When rhombohedral trifluorosulfonium tetrafluoroborate ((SF3)(BF4)) (R3, rhombohedral) is calculated with HSE06, the calculated Eg^dir is 7.92 eV.

When monoclinic LiYMgWN4 (Pc, monoclinic) is calculated with GGA-PBEsol, the calculated Eg^dir is 2.76 eV.

When tetragonal Cs5Ag2PO4 (P-42m, tetragonal) is calculated with r²SCAN, the calculated Eg^dir is 0.37 eV.

We ran HSE06 on orthorhombic CuGaTeSe (Pmm2, orthorhombic) and found that its calculated Eg^dir is 0.54 eV. Experimentally, CuGaTeSe (I-42d) has a band gap of 1.4 eV (film, optical transmittance and reflectance).

When CsSm5Te8 (C2/m) is calculated with HSE06 (remark: 4f levels left out), the calculated Eg^dir is 1.67 eV and the calculated Eg^SOC is 1.26 eV.

When LuBO3 (Cmcm) is calculated with HSE06, the calculated Eg^dir is 7.34 eV.

We ran HSE06 on Si3B4O12 (C2) and found that its calculated Eg^dir is 8.26 eV.

We ran HSE06 on monoclinic AgCuSb2Se4 (P2_1/c, monoclinic) and found that its calculated Eg^dir is 1.41 eV.

We ran PBE0 on rhombohedral Cs2RbTaO4 (R-3, rhombohedral) and found that its calculated Eg^dir is 5.62 eV, its ρ is 4.77 g/cm3 and its decomposition energy ΔEd (compound minus competing phases) is 18 meV per atom.

We ran r²SCAN on MgAl3SiP5 (P1) and found that its calculated Eg^dir is 2.11 eV.

We ran HSE06 on B3As2P (I-4m2) and found that its calculated Eg^dir is 1.72 eV, its calculated Eg^SOC is 1.66 eV, its ρ is 4.58 g/cm3 and its decomposition energy ΔEd (compound minus competing phases) is 30 meV per atom.

When monoclinic NaAgCu2O4 (C2/m, monoclinic) is calculated with r²SCAN+U, the calculated Eg^dir is 0.44 eV.

When KBeN (I4/mmm) is calculated with HSE06, the calculated Eg^dir is 2.07 eV.

When monoclinic ScAsSe2S (P2_1/m, monoclinic) is calculated with HSE06, the calculated Eg^dir is 1.71 eV.

When orthorhombic KMn2HTe2 (Pmmn, orthorhombic) is calculated with HSE06, the calculated Eg^dir is 2.73 eV.

When delafossite CuRhO2 (R-3m, rhombohedral) is calculated with GGA-PBEsol, the calculated Eg^dir is 1.01 eV.